LuTiSi in #129 / r2SCAN / intrinsic resistivity at 300 K 45.0 μΩ-cm
Y2SiSe in R-3m / PBEsol / intrinsic resistivity at 300 K 30.8 μΩ-cm
Y2PtSi in #38 / r2SCAN / intrinsic resistivity at 300 K 53.2 μΩ-cm
SrLaZnIn in #216 / r2SCAN / intrinsic resistivity at 300 K 59.7 μΩ-cm
SrCaSi4 in #164 / PBEsol / intrinsic resistivity at 300 K 22.0 μΩ-cm
InAl2 in #139 / PBEsol / intrinsic resistivity at 300 K 6.8 μΩ-cm
MgPt2In in #123 / r2SCAN / intrinsic resistivity at 300 K 3.9 μΩ-cm
WPd2Ag in P4/mmm / PBEsol / intrinsic resistivity at 300 K 9.3 μΩ-cm
AgPd in #123, (3,3) superlattice / PBEsol / intrinsic resistivity at 300 K 9.4 μΩ-cm
TaTi2Ru in #123 / PBEsol / intrinsic resistivity at 300 K 23.2 μΩ-cm
WMoIrRu in Pmmm / r2SCAN / intrinsic resistivity at 300 K 10.9 μΩ-cm
AuAg2Zn in #119, cell parameters taken from AuCu2Zn / r2SCAN / intrinsic resistivity at 300 K 2.8 μΩ-cm
Ti3Ir2ZnGa2Al in #38 / PBEsol / intrinsic resistivity at 300 K 79.2 μΩ-cm
ScHfIr2 in #123 / PBEsol / intrinsic resistivity at 300 K 12.8 μΩ-cm
Ba2PdCuP2 in #187 / r2SCAN / intrinsic resistivity at 300 K 32.3 μΩ-cm
Lu3As2S in #164 / PBEsol / intrinsic resistivity at 300 K 18.6 μΩ-cm
BaZnGaSn2 in #119 / PBEsol / intrinsic resistivity at 300 K 32.4 μΩ-cm
CaRhZn2 in R3m, on the lattice of CaAgZn2 / PBEsol / intrinsic resistivity at 300 K 21.7 μΩ-cm
Ag3Ge in #221 / r2SCAN / intrinsic resistivity at 300 K 13.1 μΩ-cm
Au3Cu in #65 / r2SCAN / intrinsic resistivity at 300 K 4.1 μΩ-cm [measured: Au3Cu (disordered fcc (A1), Fm-3m): resistivity 2.3 μΩ cm (298 K, phonon part only, residual resistivity subtracted)]
TiCu4 in I4/m / r2SCAN / intrinsic resistivity at 300 K 19.5 μΩ-cm
SrNiSn2Ge in #107 / r2SCAN / intrinsic resistivity at 300 K 23.8 μΩ-cm
TaW5 in P-3m1 / r2SCAN / intrinsic resistivity at 300 K 4.4 μΩ-cm
Ga2NP in P3m1, +1.2% biaxial strain in the (10-10) plane / r2SCAN (remark: doubtful) / intrinsic resistivity at 300 K 48.9 μΩ-cm
face-centered cubic Au / PBEsol / intrinsic resistivity at 300 K 2.4 μΩ-cm [measured: resistivity 2.2 μΩ cm (fcc, 293 K)]
NiRhAl2 in #156 / r2SCAN / intrinsic resistivity at 300 K 15.0 μΩ-cm
IrRu2 in #139, cell parameters taken from IrPt2 / r2SCAN (remark: doubtful) / intrinsic resistivity at 300 K 18.6 μΩ-cm
MnP-type NiGe / PBEsol / intrinsic resistivity at 300 K 10.5 μΩ-cm [measured: NiGe (Pnma): resistivity 22 μΩ cm (film, 295 K)]
MgTiCuIn in #99 / PBEsol / intrinsic resistivity at 300 K 43.3 μΩ-cm
W3MoC4 in #38 / PBEsol / intrinsic resistivity at 300 K 10.4 μΩ-cm
MgPt2Zn in #123 / PBEsol / intrinsic resistivity at 300 K 3.9 μΩ-cm
CaNiCu2 in R3m / r2SCAN / intrinsic resistivity at 300 K 6.4 μΩ-cm